Calculated properties

Calculations on La5Pb3 (P63/mcm) with RPBE yield an electronic DOS in a window of about ±0.4 eV centered on the Fermi energy of 1.091 states/eV per atom.
With DFT (PBE), we obtain for KAg2AsO4 (I-42m) (-1.5% uniaxial strain along [110]) a strain averaged over the two transverse directions of 0.724 %.
Calculations on the magnesium zinc oxide Mg2ZnO3 (I4/mmm) (-0.8% [100] uniaxial strain) with PBE0@PBE yield a theoretical band gap Eg of 5.05 eV.
Calculations on Bi2O2Se (bismuth oxyselenide) (I4/mmm) with DFT (PBE) yield a volume of 19.1 A^3/atom. Experimentally, it has a volume of 18.49 Å³/atom (diffraction).